crystal; symmetry; theory; ΔH_f [eV per atom]; measured
trigonal PbGeSeO6; P312, No. 149; DFT (r2SCAN); -1.24; -
cubic PdF2; Fm-3m, No. 225; DFT-PBEsol; -0.80; PdF2 (P42/mnm): formation enthalpy = -495 kJ/mol (at 298 K, by solution calorimetry)